DFT results

At the SevenNet-0 (machine-learned potential) level, orthorhombic VTiO4 [C222_1, no. 20] shows an average volume per atom of 11.6 Å3/atom.
According to GGA-PBEsol, orthorhombic Au4Ba3 [Immm, no. 71] has an average volume per atom of 30.2 Å3/atom.
According to PET-MAD-S 1.6+D3(BJ) (machine-learned potential), monoclinic GaSe [Cm, no. 8] has an average volume per atom of 24.4 Å3/atom. Experimentally, GaSe (P63/mmc) has a volume of 24.24 Å³/atom (diffraction).
According to PET-OMAD-S (machine-learned potential), Hf2Se3 [P21/m] has an average volume per atom of 21.9 Å3/atom.
According to GGA-PBEsol, tetragonal Pt9Pd3La2Sb2 [I4/mmm, no. 139] has an average volume per atom of 17.1 Å3/atom.
At the GGA-PBEsol level, Sr5Ca [Pmmn] shows an average volume per atom of 49.8 Å3/atom.
According to r²SCAN+D3(BJ), In4GaAs4Sb [Imm2] has an average volume per atom of 28.1 Å3/atom.
At the r²SCAN level, monoclinic GeC [P2/m, no. 10] shows an average volume per atom of 16.2 Å3/atom.
According to r²SCAN+D3(BJ), tetragonal GaInSc4Y2C2 [I4/mmm, no. 139] has an average volume per atom of 19.7 Å3/atom.
At the GGA-PBEsol level, orthorhombic Al3Ni2TaTiSi [Pmm2, no. 25] shows an average volume per atom of 14.0 Å3/atom.
According to HSE, triclinic GaZnAgSe3 [P1, no. 1] has an average volume per atom of 24.5 Å3/atom.
According to r²SCAN, monoclinic IrCaO4 [C2/c, no. 15] has an average volume per atom of 14.1 Å3/atom.